Compound	Symmetry	Case	Functional	Volume per atom [Å3/atom]	experimental value
intermetallic Y3Pd4	R-3, #148	+3% uniaxial deformation along [0001]	MEAM (force field)	21	-
Ge2Si5C5	Cm, #8	at p = 1.5 GPa	GGA-PBE	13	-
cubic Rb3Bi	Fm-3m	+0.75% uniaxial strain along [111]	r²SCAN	46	-
ordered Si0.5Ge0.25Sn0.25	P3m1, #156	+2.4% isotropic strain within the (11-20) plane	r²SCAN	25	-
Ba2NbSnO6 (barium niobium tin oxide)	P4/mmm, #123	-0.75% isotropic strain within the (001) plane	GGA-PBEsol	14	-
ordered InP0.5Sb0.5	R3m, #160	+2.4% uniaxial deformation along [1-100]	GGA-PBE	32	-
K2TaBiO6 (potassium tantalum bismuth oxide)	Amm2, #38	-	GGA-PBEsol	14	-
intermetallic AuZr2	I4/mmm, #139	-	r²SCAN	21	volume 20.52 Å³/atom (diffraction)
ordered Ta0.5Nb0.5C	P4/mmm, #123	at p = 2.5 GPa	GGA-PBEsol	11	-
Ga3Al3N4P2	Cm, #8	-1.2% isotropic strain within the (001) plane	PET-MAD-S 1.6 (machine-learned potential)	13	-
Y2MoN2O2	P-6m2, #187	at p = 2.5 GPa	GGA-PBE	14	-
antifluorite dimagnesium plumbide	-	-1.5% uniaxial deformation along [001]	PET-OMat-S (machine-learned potential)	27	unstrained Mg2Pb (Fm-3m): volume 26.38 Å³/atom (293 K, diffraction)
Cu2ZnGeTe4	I-42m, #121	+0.8% isotropic strain within the (001) plane	PBE+D3(BJ)	28	-
elemental silver (Ag)	R-3m, #166	+1.5% uniaxial deformation along [1-100]	DFT-LDA	16	unstrained Ag (Fm-3m): volume 16.87 Å³/atom (diffraction)
ordered Cd0.5Zn0.5S	P3m1, #156	+2% uniaxial deformation along [0001]	SevenNet-l3i5+D3(BJ) (machine-learned potential)	22	-
NbTi3Si2Ge2	Pmmm, #47	-	r²SCAN	16	-